Calculated properties

According to PBEsol, Cu2 Th1 (No. 191) has a C13 of 78.97 GPa, a C33 of 121.9 GPa, a C44 of 36.39 GPa, an isotropic Poisson ratio (VRH) of 0.342, a vL (polycrystal) of 3.825 km/s and a polycrystalline transverse sound velocity of 1.873 km/s.
According to r2SCAN, Nb1 Si2 Ti1 (No. 123) has a C13 of 52.26 GPa, a C33 of 307.6 GPa, a C44 of 20.60 GPa and an isotropic Poisson ratio (VRH) of 0.346.
According to PBE, hcp Ru (P63/mmc) has a C13 of 175.5 GPa, a C33 of 652.3 GPa, a C44 of 184.4 GPa, an isotropic Poisson ratio (VRH) of 0.246, a vL (polycrystal) of 6.934 km/s and a polycrystalline transverse sound velocity of 4.023 km/s. Experiment gives Ru (P63/mmc) a C13 of 168 GPa (hcp, 300 K), a C33 of 624.2 GPa (hcp, single crystal, 298 K, adiabatic), a C44 of 189.1 GPa, a Poisson's ratio of 0.25 (hcp, 298 K, annealed), a longitudinal speed of sound of 6530 m/s (hcp, 293 K) and a transverse speed of sound of 3.74 km/s (hcp).
At the LDA level, InGaAlP3 (P3m1) shows a C13 of 43.51 GPa, a C33 of 161.5 GPa, a C44 of 38.53 GPa, an isotropic Poisson ratio (VRH) of 0.271, a Vickers hardness predicted by an empirical model of 6.671 GPa and a vL (polycrystal) of 5.986 km/s.
According to PBEsol, Cd6S5Se (P3m1) has a C13 of 43.26 GPa, a C33 of 93.95 GPa, a C44 of 14.62 GPa, an isotropic Poisson ratio (VRH) of 0.369, a vL (polycrystal) of 4.078 km/s and a polycrystalline transverse sound velocity of 1.860 km/s.
According to PBEsol, dhcp Pd (No. 194) has a C13 of 153.3 GPa, a C33 of 304.1 GPa, a C44 of 42.04 GPa, an isotropic Poisson ratio (VRH) of 0.396, a vL (polycrystal) of 4.671 km/s and a polycrystalline transverse sound velocity of 1.940 km/s. In the lab, Pd (Fm-3m) shows a Poisson's ratio of 0.39 (polycrystal, 295 K). In the lab, Pd (fcc, Fm-3m) shows a longitudinal speed of sound of 4540 m/s (293 K) and a transverse speed of sound of 1900 m/s, or 1.9 km/s.
At the PBE level, Br1 I2 Rb3 (No. 164) shows a C13 of 7.87 GPa, a C33 of 14.69 GPa, a C44 of 7.75 GPa, an isotropic Poisson ratio (VRH) of 0.278, a vL (polycrystal) of 2.273 km/s and a polycrystalline transverse sound velocity of 1.260 km/s.
At the PBE+D3(BJ) level, ordered AlTe0.5Se0.5 (No. 160) shows a C13 of 9.89 GPa, a C33 of 34.04 GPa and a C44 of 9.94 GPa.
According to RPBE, ordered Sn0.5Ge0.25Si0.25 (No. 160) has a C13 of 22.48 GPa, a C33 of 92.25 GPa, a C44 of 25.49 GPa, an isotropic Poisson ratio (VRH) of 0.260, a Vickers hardness predicted by an empirical model of 3.662 GPa and a vL (polycrystal) of 4.028 km/s.
According to PBEsol, ordered Cd0.5Zn0.5Cl2 (No. 82) has a C13 of 9.49 GPa, a C33 of 17.50 GPa and a C44 of 7.51 GPa.
At the PBEsol level, ordered GaP0.5As0.5 (No. 115) (keeping the Al2PAs lattice) shows a C13 of 49.65 GPa, a C33 of 116.9 GPa, a C44 of 59.63 GPa, an isotropic Poisson ratio (VRH) of 0.230, a vL (polycrystal) of 5.364 km/s and a polycrystalline transverse sound velocity of 3.176 km/s.
According to LDA, Ga2 Ni1 Ru1 (No. 123) has a C13 of 162.8 GPa, a C33 of 339.9 GPa, a C44 of 93.79 GPa, an isotropic Poisson ratio (VRH) of 0.323, a vL (polycrystal) of 5.760 km/s and a polycrystalline transverse sound velocity of 2.947 km/s.
At the PBEsol level, bct Sn (I4/mmm) shows a C13 of 52.49 GPa, a C33 of 76.76 GPa, a C44 of 14.14 GPa, an isotropic Poisson ratio (VRH) of 0.391, a vL (polycrystal) of 3.126 km/s and a polycrystalline transverse sound velocity of 1.320 km/s. In experiments on Sn (I41/amd), the longitudinal speed of sound is 3380 m/s (293 K) and the transverse speed of sound is 1.67 km/s (polycrystal, 295 K). In experiments on Sn (beta (white tin), I41/amd), the Poisson's ratio is 0.33.
According to PBEsol, ZnSiN2 (R3m) has a C13 of 95.62 GPa, a C33 of 369.6 GPa and a C44 of 78.13 GPa.
At the vdW-DF-cx level, ordered In0.5Ga0.5S (No. 160) shows a C13 of 13.49 GPa, a C33 of 37.72 GPa and a C44 of 12.07 GPa.
According to GFN1-xTB (tight binding), N8 Pb1 Si5 (No. 82) has a C13 of 134.2 GPa, a C33 of 260.9 GPa, a C44 of 97.00 GPa, an isotropic Poisson ratio (VRH) of 0.300, a vL (polycrystal) of 7.752 km/s and a polycrystalline transverse sound velocity of 4.141 km/s.